Q: What does DFT-PBEsol give for MgRh2PdB (space group P4/mmm, tetragonal)?
A: The resistivity times mean free path, ρλ (in the basal plane) is 9.743 10⁻¹⁶ Ω m², the resistivity times mean free path, ρλ (along c) is 12.42 10⁻¹⁶ Ω m², the Poisson's ratio (Hill average) is 0.303, the longitudinal speed of sound in a polycrystal is 5.894 km/s, the transverse speed of sound in a polycrystal is 3.135 km/s and the elastic Debye temperature is 437.3 K.

Q: What does DFT-PBEsol give for BaSrHgSb2 (space group Cmc2_1, orthorhombic)?
A: The lowest optical phonon at the zone centre (negative if imaginary) is 36.08 cm⁻¹.

Task: estimate the DFT (LDA) result for MoPt2Ni (space group P4/mmm, tetragonal).
Answer: volume 13.6 Å³/atom

Task: estimate the DFT-HSE06 result for KAsF6 (space group R-3, rhombohedral) (uniaxial strain ε = -1.5% along [0001]).
Answer: calculated smallest direct gap 8.157 eV

Task: estimate the DFT-HSE06 result for CsRb3Se2 (space group P-4m2, tetragonal) (at the lattice parameters of CsRb3S2) (remark: without LO-TO splitting).
Answer: highest zone-center phonon 121 cm-1

Q: What does DFT-HSE06 give for TaNbSiGe (space group Pmm2)?
A: The bulk modulus is 182 GPa.

Task: estimate the MGGAC result for In2GaAlSb2As2 (space group P1, triclinic).
Answer: calculated band gap 1.58 eV

Q: What does DFT-PBEsol give for SnGe7C4 (space group P3m1, trigonal) (uniaxial strain ε = +0.5% along [11-20]) (remark: without LO-TO splitting)?
A: The highest zone-center phonon is 662 cm-1.

Task: estimate the MS0 result for CdI2-type VTe2 (-3% biaxial strain parallel to (0001)).
Answer: density of states within about 0.2 eV of the Fermi level 0.455 states/eV per atom, mean Fermi velocity 3.153 10⁵ m/s, spin polarisation near the Fermi level 60.88 % and largest spin moment on one atom 1.548 μB

Task: estimate the mBEEF result for Pb3Sn2Se4Te (space group R3m, rhombohedral) (applied [0001]–[1-100] shear of +6.75%).
Answer: calculated smallest direct gap 0.378 eV

Q: What does DFT-PBEsol give for Nb5Au (space group P4/mmm, tetragonal)?
A: The density of states within about 0.2 eV of the Fermi level is 1.048 states/eV per atom.

Task: estimate the Stillinger-Weber (force field) result for CdHg6Te7 (space group R3m).
Answer: bulk modulus 42 GPa

Q: What does TM give for PdSi2 (space group I4/mcm, tetragonal)?
A: The volume is 14.6 Å³/atom.

Task: estimate the HSE12s result for BaMn2Sb2 (space group I4/mmm, tetragonal) (uniaxial strain ε = +3% along [100]) (remark: not the ground state).
Answer: magnetic moment 1.98 μB/atom

Task: estimate the vdW-DF result for TiPtNiZn (space group I-4m2, tetragonal).
Answer: density of states within about 0.2 eV of the Fermi level 0.625 states/eV per atom and mean Fermi velocity 1.958 10⁵ m/s

Task: estimate the SevenNet-l3i5 (machine-learned potential) result for V4GaSn (space group P4/mmm, tetragonal).
Answer: shear modulus (Hill average) 50.34 GPa, Young's modulus (Hill average) 137.2 GPa, elastic constant C11 221.2 GPa, elastic constant C12 154.7 GPa, elastic constant C13 123.5 GPa and elastic constant C33 253.8 GPa

Q: What does SevenNet-l3i5 (machine-learned potential) give for Cs2Sn2Cl5I (space group Amm2, orthorhombic)?
A: The volume is 38.6 Å³/atom.

Task: estimate the DFT-HSE06 result for Sc4SnC2Sb (space group P-6m2, hexagonal).
Answer: density of states within about 0.2 eV of the Fermi level 0.284 states/eV per atom

Task: estimate the SOGGA11 result for Ga4P3Sb (space group P-43m, cubic).
Answer: volume 22.3 Å³/atom

Task: estimate the DFT-PBEsol result for RbLuO2 (space group P63/mmc).
Answer: static dielectric constant 15.1

Task: estimate the DFT-PBEsol result for ScPt2Ag (space group I4/mmm, tetragonal).
Answer: lowest optical phonon at the zone centre (negative if imaginary) 113.5 cm⁻¹, resistivity from phonons at 300 K (in the basal plane) 9.250 μΩ cm, resistivity from phonons at 300 K (along c) 6.825 μΩ cm, electron-phonon coupling constant λ 0.164 and electrons' mean free path at 300 K 17.99 nm

Task: estimate the DFT-r2SCAN result for Fr2Se3 (space group Cmc2_1, orthorhombic).
Answer: volume 41.2 Å³/atom

Q: What does PET-OMat-S+D3(BJ) (machine-learned potential) give for MgZnS2 (space group Pna2_1, orthorhombic)?
A: The volume is 20.9 Å³/atom.

When unstrained LiAl (Fd-3m) is measured, the resistivity is 21 μΩ cm (295 K).
Q: What does DFT-r2SCAN give for NaTl-type LiAl (+2.25% biaxial strain in (110), no Poisson relaxation)?
A: The resistivity at 300 K is 39.0 μΩ cm.